Simulation summary

formula & space group & system & method & remark & theoretical band gap [eV] & measured \\
\hline
trigonal antimony phosphide & P-3m1 & - & HSE06+D3(BJ) & - & 0.00 & - \\
monoclinic MgZnCd$_{2}$S$_{2}$Se$_{2}$ & Pm & - & PBEsol+U & - & 1.08 & - \\
monoclinic Cs$_{2}$CaZn$_{2}$Se$_{3}$S & Cm & in the Cs$_{2}$SrZn$_{2}$Se$_{3}$S lattice & DD-r2SCANH & - & 3.69 & - \\
monoclinic Zn$_{7}$Sn$_{3}$ & C2/m & - & HSE & - & 0.00 & - \\
trigonal WTaN$_{2}$ & P3m1 & in the WMoN$_{2}$ lattice & vdW-DF-cx & - & 0.00 & - \\
tetragonal CsKLi$_{2}$S$_{2}$ & P4mm & in the CsKLi$_{2}$Se$_{2}$ lattice & r²SCAN & - & 2.76 & - \\
rhombohedral CuSnAsSb & R3m & - & HSE & - & 0.00 & - \\
tetragonal ordered GaP$_{0.25}$As$_{0.75}$ & P-4m2 & in the Al$_{4}$PAs$_{3}$ lattice & GGA-PBEsol & - & 0.64 & GaP0.25As0.75 (alloy, F-43m): band gap = 1.72 eV (film, photoluminescence) \\
trigonal CsCu$_{3}$S$_{2}$ & P-3m1 & - & PBEsol+D3(BJ) & - & 1.33 & - \\
zinc-blende CdS & F-43m & -1% uniaxial strain along [110] & GLLB-SC & - & 2.25 & unstrained CdS (sphalerite, F-43m): band gap = 2.42 eV (298 K) \\
KCaCoH6 & F-43m & - & evGW0@r2SCAN & - & 3.99 & - \\
hexagonal Zr$_{6}$Ge$_{2}$Al & P-62m & - & HSE & - & 0.00 & - \\
tetragonal NaRbSeO$_{4}$ & I-4 & - & HSE & - & 5.78 & - \\
rock-salt ScSe & Fm-3m & -0.75% biaxial strain in the (110) plane & HSE & - & 0.00 & - \\
WMo2O8 & P-3m1 & -3% biaxial strain in the (0001) plane & r2SCAN+rVV10 & - & 0.00 & - \\
NaBaAgSnS4 & I-4 & - & mTASK & - & 2.64 & - \\
orthorhombic germanium ditelluride & Fdd2 & +3% (001) biaxial strain, out-of-plane dimension fixed & r²SCAN & - & 0.93 & GeTe2 (phase not stated): optical gap = 0.84 eV (film, annealed at 60 °C, partly crystallised, Tauc plot) \\
cubic Nb$_{3}$Rh & Pm-3n & -1% uniaxial strain parallel to [110] & r²SCAN & - & 0.00 & unstrained Nb3Rh (Pm-3n): band gap = 0 eV (a metal, no gap) \\
rhombohedral CsCO$_{3}$ & R-3c & - & HSE & - & 0.00 & - \\
KAgF2 & P63/mmc & +3% biaxial strain in the (11-20) plane, other dimensions held & BLYP & - & 1.69 & - \\
Cs5AuO2Se & P4/mmm & - & evGW0@PBEsol & - & 2.45 & - \\
tetragonal In$_{2}$BP$_{3}$ & I-4m2 & - & HSE & - & 0.94 & - \\
tetragonal Mg$_{2}$CdZnS$_{4}$ & P-42m & - & HSE & - & 3.45 & - \\
TaSnS3Te & P3m1 & - & HSE06+D3(BJ) & - & 0.00 & - \\
rhombohedral tungsten disulfide & - & +0.5% uniaxial strain parallel to [11-20] & HSE06+D3(BJ) & - & 1.58 & unstrained WS2 (3R, R3m): optical gap = 2.07 eV \\
monoclinic scandium oxide & - & - & GW (G₀W₀@PBEsol) & - & 5.49 & Sc2O3 (Ia-3): band gap = 5.9 eV (single crystal) \\
rhombohedral Ga$_{2}$Al$_{2}$BSb$_{5}$ & R3m & - & HSE & - & 0.00 & - \\
monoclinic thallium hexafluoroantimonate & C2/m & - & HSE & - & 5.20 & - \\
InGa3As2Sb2 & R3m & - & HISS & doubtful & 0.47 & - \\
orthorhombic In$_{3}$AlP$_{3}$As & Amm2 & - & HSE & - & 1.71 & - \\
orthorhombic Ga$_{2}$BiSbSe$_{8}$ & Cmmm & - & optB86b-vdW & - & 0.00 & - \\
hexagonal Ti$_{2}$MoC$_{2}$Si & P6$_{3}$mc & - & HSE & - & 0.00 & - \\